Computed values

At the hybrid DFT (HSE06) level, Zn substituting for Al (ZnAl) in trigonal In3AlN4 [P3m1, #156] (1 of 4 replaced) (remark: doubtful) shows a cell spin magnetic moment of 0.000 Bohr magnetons and a largest local magnetic moment (spin contribution) of 0.000 Bohr magnetons.
At the DFT (PBE) level, monoclinic Ga3Al2PSb2As2 [Cm, #8] shows an atomic volume of 25.4 Å^3/atom.
According to PBE+D3(BJ), a free-standing 2D crystal of rhombohedral CrCo3O8 [R-3m, #166] (1 ML) has a net magnetization of 0.27 μ_B/atom.
At the SevenNet-l3i5 (machine-learned potential) level, the (110) surface of 3C-SiC [F-43m, #216] (d_slab = 4.6 Å, hydrogen termination) shows an E_surf with the bulk solid and H2 molecules as reference states of -0.127 J/m2.
According to revPBE, zinc-blende AlP [F-43m, #216] has a calculated VBM–CBM gap of 1.72 eV. As measured, it has a band gap of 2.45 eV (300 K, indirect).
At the DFT (PBEsol) level, the (11-20) surface of trigonal Pb3SSeTe [P3m1, #156] (10.9 Å slab) shows an ionization energy of 4.60 eV.
According to MACE-MPA-0 (machine-learned potential), tetragonal Pb4SnSe5 [I4/mmm, #139] has a heat of formation of -0.55 eV atom⁻¹.
According to MACE-MPA-0 (machine-learned potential), a neutral Sc vacancy defect (VSc) in rhombohedral ScTaC2 [R-3m, #166] (28-atom cell, chemical potentials of the pure elements) has a defect formation energy of 6.35 eV.
At the rSCAN level, a neutral Li interstitial in zinc-blende BP [F-43m] (54-atom cell, P-rich) (remark: doubtful: it includes the strain energy of another functional's geometry) shows a defect formation energy of 1.90 eV.
At the hybrid DFT (HSE06) level, neutral antisite Al on the P sublattice (AlP) (site 1 of 2) in trigonal Al2AsP [P3m1, #156] (simulation box of 32 atoms) shows a calculated gap between the highest occupied and lowest unoccupied levels of 0.000 eV.
According to SCAN, neutral C in an interstitial position (C_i) in trigonal NbS [P-3m1, #164] (simulation box of 36 atoms) has an average DOS within approximately ±0.4 eV of the Fermi level of 0.548 states/eV per atom.
According to DFT (PBEsol), trigonal As4SeS [P3m1, #156] has an average DOS within approximately ±0.4 eV of the Fermi level of 0.374 states/eV per atom.
At the DFT (PBEsol) level, the (010) surface of orthorhombic TiSi [Cmmm, #65] (12.3 Å slab) shows an average nearest-neighbor distance of 2.622 angstrom, a film thickness t from the outermost nuclear positions of 10.43 angstrom and a shortest interatomic distance d_min of 2.621 angstrom.
At the DFT (PBE) level, the (100) surface of orthorhombic Zr3RhCu2 [Cmmm, #65] (4.5 Å slab) shows an average DOS within approximately ±0.2 eV of the Fermi level of 1.390 states/eV per atom.
According to AM05, the (001) surface of orthorhombic MnAs [Pnma, #62] (11.9 Å slab) (remark: doubtful: it includes the strain energy of another functional's geometry) has an E_surf of 1.63 J/m2.
At the hybrid DFT (HSE06) level, a neutral Si vacancy defect (VSi) in orthorhombic TiSi2O6 [C222, #21] (simulation box of 36 atoms) shows a calculated largest gap near E_F of 4.381 eV and a calculated gap between the highest occupied and lowest unoccupied levels of 4.381 eV.
At the DFT (PBE) level, Mg3Sn2PbS3Se3 [Cm] shows a heat of formation of -0.84 eV atom⁻¹.
At the r2SCAN+rVV10 level, a free-standing 2D crystal of 1T-HfS2 (thickness of 4 layers) shows a calculated VBM–CBM gap of 1.37 eV. Experimentally, bulk HfS2 (P-3m1) has a band gap of 2.02 eV (300 K, transmittance and thermoreflectance).
At the DFT (PBEsol) level, a neutral S vacancy defect (VS) (next to 1 Cd, 1 Mg and 2 Zn) in monoclinic MgCd2ZnS4 [Pm, #6] (-1.2% biaxial epitaxial strain on (001), i.e. {10-10} of the hexagonal parent, 32-atom simulation cell) shows a mean radial shift ⟨Δr⟩ of the defect's first neighbours (negative if inward) of -0.177 angstrom and a largest displacement magnitude among host-lattice atoms of 0.944 angstrom.
At the DFT (PBEsol) level, monoclinic MgCdZn2Sn2O8 [C2/m, #12] shows a mean interatomic distance between magnesium and its 6 nearest neighbouring atoms of 2.109 angstrom and a mean interatomic distance between cadmium and its 6 nearest neighbouring atoms of 2.236 angstrom.
At the DFT (PBE) level, the (11-20) surface of rhombohedral Zr2CSe [R-3m, #166] (6.9 Å slab) shows an average DOS within approximately ±0.2 eV of the Fermi level of 0.527 states/eV per atom.
At the r2SCAN+rVV10 level, a sheet of MnP2SnS6 [C2] (1 layer) shows a direction-averaged hole mass m_h (harmonic mean) of 0.712 m_0 and a largest local magnetic moment (spin contribution) of 4.379 Bohr magnetons.
At the DFT (PBEsol) level, trigonal PdTeSe [P3m1, #156] shows an atomic volume of 21.4 Å^3/atom.
At the DFT (r2SCAN) level, a neutral Cl vacancy defect (VCl) in hexagonal perovskite RbNiCl3 (simulation box of 30 atoms) shows a cell spin magnetic moment of 11 Bohr magnetons and a largest local magnetic moment (spin contribution) of 1.580 Bohr magnetons.
According to DFT (PBEsol), a free-standing 2D crystal of WO2 has a CBM depth below vacuum of 4.96 eV.
According to DFT (r2SCAN), Ni3Sn4 [C2/m] has an average DOS within approximately ±0.2 eV of the Fermi level of 0.398 states/eV per atom.
At the DFT (r2SCAN) level, the (101) surface of CuAl2-type Zr2Rh (6.3 Å slab) shows an average DOS within approximately ±0.2 eV of the Fermi level of 1.212 states/eV per atom.
At the Stillinger-Weber (force field) level, orthorhombic Hg2ZnTe3 [Imm2, #44] shows a lowest q = 0 optical phonon frequency ν_opt (minus sign if imaginary) of 46.70 1/cm.
According to DFT (LDA), hexagonal Ga2TeSe [P6_3mc, #186] has an atomic volume of 26.6 Å^3/atom.
At the DFT (r2SCAN) level, the (110) surface of zinc-blende ZnSe (11.8 Å slab) shows a CBM depth below vacuum of 3.44 eV. When it is measured, the electron affinity is 4.12 eV ((110) face, photoemission ionisation energy minus band gap).
According to DFT (PBEsol), the (010) surface of monoclinic GaPN2O [Cm, #8] (17.6 Å slab) has an ionization energy of 7.21 eV.
According to DFT (PBEsol), the (001) surface of osbornite (TiN) (4.2 Å slab) has an E_surf of 1.60 J/m2.